Calculated properties

Within EAM (force field), Ag3Cu2Al3 in P3m1 is found to have a lowest zone-centre optic mode frequency (negative when imaginary) of 30.42 cm-1. A neutral tellurium vacancy (next to 4 Hg) in rhombohedral CdHg2ZnTe4 in #160 (simulation box of 32 atoms) was studied in LDA, where its theoretical widest DOS gap near the Fermi level E_F equals 0.617 eV and its theoretical HOMO-LUMO gap equals 0.617 eV. Within HSE06+D3, monoclinic Hf2TiPtS8 in #10 is found to have a density ρ of 5.657 g/cm³, a mean distance to the closest neighbouring atom of 2.457 Å, a lattice parameter a of 6.095 Å, a lattice parameter b of 3.540 Å, a cell parameter along the c axis of 11.65 Å and a β (conventional cell) of 90.27 °. A neutral germanium vacancy in tetragonal Zn2GeTe4 in #121 (simulation box of 35 atoms) was studied in PBEsol, where its theoretical widest DOS gap near the Fermi level E_F equals 0.603 eV and its theoretical HOMO-LUMO gap equals 0.603 eV. In the lab, Ba3SiO (Pnma) shows a band gap of 0.62 eV (orthorhombic inverse perovskite, ceramic, 300 K, diffuse reflectance). orthorhombic antiperovskite Ba3SiO was studied in r²SCANh, where its theoretical widest DOS gap near the Fermi level E_F equals 0.893 eV and its theoretical HOMO-LUMO gap equals 0.893 eV. Within PBEsol, a neutral scandium vacancy (next to 4 S and 2 Se) in cubic ordered ScSe0.25S0.75 in #221 (relative to the pure elements, supercell of 32 atoms) (remark: doubtful) is found to have a ΔE_f of 0.89 eV. The (101) face of ThCr2Si2-type BaRu2As2 (film 3.9 angstroms in thickness) was studied in r2SCAN, where its theoretical E_g^dir equals 0.220 eV. triclinic cobalt pyroborate (Co2B2O5) in #2 was studied in r2SCAN (remark: doubtful: the cell isn't fully relaxed), where its largest local magnetic moment (spin contribution) equals 2.653 Bohr magnetons.